First-principles data

- Zr4GaSi [I422], at 6 GPa: r2SCAN electronic DOS in a window of about ±0.2 eV centered on the Fermi energy 0.665 states/eV per atom
- ZrFePd2 [I4/mmm]: HSEsol transverse sound velocity vt of the polycrystalline aggregate 2.597 km/s, θD from elastic constants 347.2 K
- ZnSnSeTe [P3m1]: r2SCAN+rVV10 formation enthalpy -0.38 eV/atom
- La2Ni2O7 [Fd-3m]: HISS bulk modulus 200 GPa
- MgCd2HgTe4 [P3m1], P3m1 ordering, 10% unlike pairs: LDA formation enthalpy -0.38 eV/atom
- TlHCl2 [P21/m]: vdW-DF-cx (remark: doubtful: it relaxed to a cell whose proportions differ from the given one's by over 8%) formation enthalpy -0.90 eV/atom
- Ca3Nb2O8 [R-3m]: LDA calculated min. direct gap 4.092 eV
- C6H16Cu2N2O12 [P-1], under 1 GPa: r2SCAN+D3(BJ) unit-cell parameter b 7.171 Å, calculated density 2.248 g/cm^3, average nearest-neighbour interatomic distance 1.137 Å, smallest first-neighbour distance of oxygen 0.975 Å, maximum first-shell bond length around oxygen 1.281 Å
- IrRh4 [I4/m]: vdW-DF3-opt2 electronic DOS in a window of about ±0.2 eV centered on the Fermi energy 1.259 states/eV per atom
- Zr5Sb [Cmmm]: optB88-vdW (remark: doubtful: it includes the strain energy of another functional's geometry) formation enthalpy -0.25 eV/atom
- Na2TiN2 [P-3m1]: GAM atomic volume 15.1 Å³ per atom
- LaCuSb2O7Cl [P4/mmm], under 6 GPa: r2SCAN atomic volume 14.2 Å³ per atom
- cubic perovskite calcium titanium oxide: PBEsol strong-absorption onset (α = 10 μm⁻¹) 2.692 eV, R at 589 nm 22.89 %, n(589 nm) 2.834, k (589 nm) 0.001, n(193 nm) 2.116, k (193 nm) 1.149; vs observed: CaTiO3 (perovskite, Pnma): refractive index = 2.34 (at 589 nm)
- C6H12P2O8 [P-1]: MS1 calculated min. direct gap 2.720 eV
- K2PdS2 [Cmc2_1]: revPBE0 calculated min. direct gap 3.502 eV, median energy of optical excitations 7.127 eV
- NiSi2 [Fm-3m]: WC atomic volume 13.2 Å³ per atom; vs observed: volume = 13.17 Å³/atom (diffraction)
- W3MoCu2Al10 [P4/mmm]: r2SCAN (remark: doubtful: the average over energy may be far from the value at the Fermi level itself, and can even change the other way) electronic DOS in a window of about ±0.4 eV centered on the Fermi energy 0.124 states/eV per atom
- Mg6TiO8 [Fm-3m]: LAK calculated min. direct gap 4.467 eV
- NaLaZr2O6 [R3], [1-100] axis strained uniaxially by -2.25%: r2SCAN atomic volume 13.5 Å³ per atom
- Ti4IrNi3 [R-3m], (0001) in-plane biaxial strain of +1.6%, no out-of-plane cell relaxation: PBEsol electronic DOS in a window of about ±0.2 eV centered on the Fermi energy 1.285 states/eV per atom, E_strain 9.030 meV/atom, mean in-plane normal stress in the tension-positive convention 6.312 GPa
- copper(I) tetrathiophosphate [I-42m]: PET-OMat-S (machine-learned potential) formation enthalpy -0.28 eV/atom
- C7H8Te [P21]: r2SCAN+rVV10 hole effective mass (harmonic mean over directions) 2.342 m_0
- Hg2PoTe [P4/mmm]: r2SCAN atomic volume 29.4 Å³ per atom
- ZnAl2SnN4 [Cm]: PBEsol atomic volume 11.8 Å³ per atom